compound  space group  theory  remark  top zone-centre optical mode [1/cm]  experiment
Pr4Bi3  I-43d  r2SCAN+rVV10  without LO-TO splitting  125  -
silicon(IV) oxide (SiO2)  P21/c  DFT (r2SCAN)  without LO-TO splitting  1215  SiO2 (P42/mnm): highest zone-centre phonon = 966.2 cm⁻¹ (Raman)